Calculated properties

AM05 predicts that Mo2NbN3 in P-3m1 has an atomic volume of 10 Å3/atom.
PBEsol+D3(BJ) predicts that B2NP in Cm has an atomic volume of 9 Å3/atom.
rev-vdW-DF2 predicts that pyrite-type FeTe2 in Pa-3 has an atomic volume of 20 Å3/atom. In experiments on FeTe2 (Pnnm), the volume is 21.44 Å³/atom (diffraction).
PBEsol gives Ti2Ni2GeSi in P21/m (+0.5% biaxial strain in the (010) plane) an atomic volume of 13 Å3/atom.
PBE predicts that ordered Ta0.5Nb0.5N in Cm has an atomic volume of 11 Å3/atom.
PET-OMat-S (machine-learned potential) gives HfVO4 in Pc an atomic volume of 11 Å3/atom.
PET-OMat-S (machine-learned potential) gives Sc4GaN5 in C2/m (+2% biaxial strain in the (100) plane) an atomic volume of 12 Å3/atom.
LDA gives Sr2HfSnO6 in I4/m an atomic volume of 13 Å3/atom.
MACE-MPA-0 (machine-learned potential) predicts that Ru2GeSi in P4/mmm (-2% biaxial strain in the (110) plane) has an atomic volume of 13 Å3/atom.
PET-OMat-S (machine-learned potential) predicts that simple cubic Sn (at a pressure of 2 GPa) has an atomic volume of 28 Å3/atom. In experiments on Sn (I41/amd) at ambient pressure, the volume is 27.06 Å³/atom (298 K, diffraction).
GFN1-xTB (tight binding) gives ordered Sn0.1Ge0.2Si0.7 in R3m an atomic volume of 23 Å3/atom.
GFN1-xTB (tight binding) gives ZrSi3C4 in R3m an atomic volume of 13 Å3/atom.
r2SCAN predicts that Cu2ZnSnS4 in I-4 (-0.8% biaxial strain in the (001) plane) has an atomic volume of 20 Å3/atom. Measurements on unstrained Cu2ZnSnS4 (I-4) find a volume of 20.02 Å³/atom (293 K, diffraction).
MACE-MPA-0 (machine-learned potential) gives KCo2Al9 in P6/mmm an atomic volume of 18 Å3/atom.
PBE+U predicts that GdNi2Ga3 in Cmcm has an atomic volume of 16 Å3/atom.
PBE predicts that AlIn2GaO6 in R3 has an atomic volume of 11 Å3/atom.
PET-OMat-S (machine-learned potential) gives FeNiGe2 in Pmc2_1 ((001) plane strained biaxially by -0.75%) an atomic volume of 13 Å3/atom.
PBEsol predicts that Cs2AgYBr6 in P4/mmm (P4/mmm atomic arrangement with 33% mixed pairs) has an atomic volume of 35 Å3/atom.
rev-vdW-DF2 predicts that W4SSe6Te in Cm (-0.75% biaxial strain in the (100) plane) has an atomic volume of 21 Å3/atom.
PBEsol predicts that MnFe2Pt4Ni5 in Pmmm (under uniaxial strain of -1% in the [100] direction) has an atomic volume of 12 Å3/atom.
MACE-MPA-0 (machine-learned potential) predicts that L11 PtCu has an atomic volume of 14 Å3/atom.
PET-OMAD-S (machine-learned potential) gives Hf3ZrCN3 in Pm (under uniaxial strain of +1.6% in the [100] direction) an atomic volume of 12 Å3/atom.
PBEsol predicts that YAl2N3 in C2/c has an atomic volume of 11 Å3/atom.
PBE gives TiWO5 in Pmn2_1 ((001) plane strained biaxially by -0.8%) an atomic volume of 13 Å3/atom.